Calculated properties

| Compound | Symmetry | System | Theory | Remark | Result | experiment |
|---|---|---|---|---|---|---|
| GeSiCSn | Pmn21 | - | HSE06 | - | computed smallest direct gap 0.821 eV | - |
| Mg4SnSiO8 | F-43m | - | PBE+D3(BJ) | doubtful: it includes the strain energy of another functional's geometry | formation energy per atom -2.46 eV atom⁻¹ | - |
| Sc4AlGaN6 | P4/nmm | +1.5% biaxial strain in the (100) plane | PBEsol | - | computed bandgap 0.17 eV | - |
| calcium lead tin antimonide Ca2Pb3SnSb2 | P-4m2 | sheared by +0.75% between the [110] and [001] axes | PET-OMAD-S (machine-learned potential) | - | E_strained − E_unstrained 0.096 meV/atom; shear component of the stress tensor 0.154 GPa | - |
| lead niobium oxide PbNb2O6 | R3 | under biaxial strain of +1% in the (0001) plane | PBEsol | - | perpendicular strain ε⊥ along the (0001) normal -0.093 % | - |
| ordered Cd0.2Zn0.8Se | I-4m2 | under biaxial strain of +2.4% in the (001) plane | PET-MAD-S 1.6 (machine-learned potential) | - | E_strained − E_unstrained 5.837 meV/atom; average in-plane stress (tensile positive) 1.605 GPa | - |
| ruthenium palladium iridium silicide Ru2PdIrSi2 | P-6m2 | - | SCAN | - | electronic density of states near the Fermi level (within about 0.2 eV) 0.772 states/eV per atom | - |
| SnMgO2 | P4mm | - | LDA | - | lowest optical phonon frequency at Γ (imaginary shown as negative) 202.3 cm^-1 | - |
| ScTe2Bi3Se | R3m | - | vdW-DF-C09 | doubtful: it includes the strain energy of another functional's geometry | formation energy per atom -0.31 eV atom⁻¹ | - |
| wurtzite GaSb | - | under biaxial strain of +3.6% in the (0001) plane | PET-MAD-S 1.6+D3(BJ) (machine-learned potential) | - | V/N 30.1 Å³/atom | - |
| indium aluminum magnesium oxide InAlMgO4 | R3m | - | SevenNet-0 (machine-learned potential) | - | bulk modulus B 153 GPa | - |
| orthorhombic LaYO3 | Pnma | started as Pna21 | MACE-MPA-0 (machine-learned potential) | - | V/N 15.5 Å³/atom | - |
| Ru2Ni2GeSi3 | Pm | - | PBEsol | - | formation energy per atom -0.53 eV atom⁻¹ | - |
| KPb2PCl2 | P-6m2 | - | PET-MAD-S 1.6 (machine-learned potential) | - | formation energy per atom -1.09 eV atom⁻¹ | - |
| MgSiP2 | P3m1 | - | r2SCAN+D3(BJ) | doubtful: the gap is so narrow that the bands may be crossed or inverted | computed bandgap 0.10 eV | MgSiP2 (chalcopyrite, I-42d): band gap 2.34 eV (UV-vis-NIR transmittance) |
| CaSnO3 | R-3 | at 6 GPa | PET-MAD-S 1.6 (machine-learned potential) | - | V/N 12.8 Å³/atom | CaSnO3 (R-3) at ambient pressure: volume 13.29 Å³/atom (diffraction) |
| BiSbSeTe2 | - | sheet | PBEsol | - | directionally averaged hole effective mass (harmonic mean) 0.804 m_0 | - |
| cubic perovskite BaTiO3 | - | - | GW (G0W0@PBE) | doubtful: the step to a band edge, which was taken from another method's bands, may not hold here | computed smallest direct gap 3.171 eV | band gap 3.41 eV (thermal gap from high-temperature equilibrium conductivity (above 600 C), conductivity minimum vs PO2) |
| ordered W0.5Mo0.5Te2 | P21/m | uniaxial strain ε = +4.5% along [100] | PBEsol | - | electronic density of states near the Fermi level (within about 0.4 eV) 0.389 states/eV per atom | - |
| potassium tin selenide K2Sn2Se5 | C2/c | under 1.5 GPa | PBEsol | - | directionally averaged hole effective mass (harmonic mean) 0.915 m_0 | - |
| niobium molybdenum rhenium sulfide NbMo2ReS8 | - | 2D slab, in-plane strain: +1%, biaxial | PBE | - | directionally averaged hole effective mass (harmonic mean) 3.334 m_0; E_strained − E_unstrained 2.965 meV/atom; mean normal membrane stress (tension positive) 1.564 N/m | - |
| alpha-GeTe | - | - | MACE-MPA-0 (machine-learned potential) | - | lowest optical phonon frequency at Γ (imaginary shown as negative) 109.6 cm^-1 | - |
| ScAlO3 | P63/mmc | - | PBEsol | - | bulk modulus B 206 GPa | ScAlO3 (Pnma): bulk modulus 218 GPa (isothermal equation of state from diffraction to 5.2 GPa) |
| LaNi3Ga2 | P-62m | - | PBE | - | maximum spin magnetic moment on a single atom 0.000 Bohr magnetons | - |
| nickel sulfide NiS | P42/mmc | - | PET-OMAD-S (machine-learned potential) | without LO-TO splitting | ω_max(Γ) 423 cm^-1 | NiS (R3m): highest zone-centre phonon 370 cm⁻¹ (Raman) |
| potassium copper vanadium nitride KCuVN2 | P-4m2 | - | PET-OMat-S (machine-learned potential) | without LO-TO splitting | ω_max(Γ) 523 cm^-1 | - |
| Zn2SnGeO6 | R3 | +3% uniaxial strain along [0001], other dimensions held | PBEsol | - | mean nearest-neighbor separation 1.961 Å; minimum first-shell coordination distance d_min of Ge 1.912 Å; first-shell Ge bond distance (max.) 1.966 Å | - |
| AlBP2 | P-6m2 | - | r2SCAN+rVV10 | doubtful: it includes the strain energy of another functional's geometry | formation energy per atom 0.41 eV atom⁻¹ | - |
| Ru3Co | P-6m2 | - | PBE | - | electronic density of states near the Fermi level (within about 0.2 eV) 0.925 states/eV per atom; mean Fermi velocity ⟨vF⟩ 4.594 10⁵ m/s; degree of spin polarisation around EF -15.09 %; maximum spin magnetic moment on a single atom 1.334 Bohr magnetons | - |
| Mn6AlBSb | P-6 | moments aligned ferromagnetically | PBE | - | formation energy per atom -0.04 eV atom⁻¹ | - |
| MnMoPAs | P3m1 | - | r2SCAN+rVV10 | not the ground state; doubtful: it includes the strain energy of another functional's geometry | formation energy per atom -0.42 eV atom⁻¹ | - |
| TaP2VO10 | Amm2 | - | CHGNet 0.3.0 (machine-learned potential) | - | V/N 13.7 Å³/atom | - |